Compound & Symmetry & Case & Theory & Result & measured \\
\hline
Al1 B1 N2 & No. 8 & neutral boron self-interstitial (B$_{\mathrm{i}}$), supercell size: 32 atoms & PBE & calculated widest gap near the Fermi level 1.494 eV; calculated gap between filled and empty levels 0.243 eV & - \\
ordered MoSe$_{1.5}$Te$_{0.5}$ & No. 156 & neutral vacancy on the selenium sublattice (V$_{\mathrm{Se}}$) (site 3 of 3), supercell size: 24 atoms & PBE+D3(BJ) & mean outward shift of the defect site's first shell of neighbours -0.056 Å; largest shift of a host atom 0.072 Å & - \\
ordered In$_{0.2}$Al$_{0.8}$Sb (100) surface & No. 44 & film 4.5 angstroms in thickness & PBE & surface energy 0.42 J/m2 & - \\
hafnium titanium nitride HfTi$_{2}$N$_{3}$ & No. 164 & - & PBEsol & lattice constant a 3.060 Å; lattice constant c 7.425 Å & - \\
chalcopyrite magnesium silicon arsenide & No. 122 & - & HSE06@PBE & calculated band gap 1.75 eV & optical gap 1.83 eV (at an unstated temperature) \\
tin platinum sulfide SnPtS$_{4}$ & No. 12 & 2D form, 1 monolayer & HSE06@PBE & electron affinity 4.37 eV & - \\
Ag1 Ga1 Mg2 S2 Se2 & No. 31 & - & r²SCAN & density 3.914 g/cm³; mean distance to the nearest neighbour 2.386 Å; lattice constant a 8.261 Å; lattice constant b 6.933 Å; lattice constant c 6.641 Å; mean distance from S to its 4 nearest neighbours 2.435 Å & - \\
Ge3 N8 Zr3 & No. 166 & - & PBEsol & static dielectric constant 32.7 & - \\
hafnium tantalum nitride HfTaN$_{2}$ & No. 187 & - & PBEsol & formation energy -1.60 eV/atom & - \\
molybdenum trioxide-II & No. 11 & 2D form, N = 2 layers & rev-vdW-DF2 & electron affinity 6.99 eV & MoO3 (Pnma): electron affinity 6.4 eV \\
ordered Si$_{0.75}$Ge$_{0.25}$ & No. 44 & - & LDA & calculated smallest direct gap 0.322 eV & - \\
diamond cubic silicon (110) surface & No. 227 & slab thickness 3.8 Å, H-passivated & LDA & electron affinity 3.19 eV & - \\